We ran r2SCAN meta-GGA on AlB2-type ytterbium diboride and found that its volume is 11.6 Å³ per atom. Experiment gives it a volume of 11.38 Å³/atom (diffraction).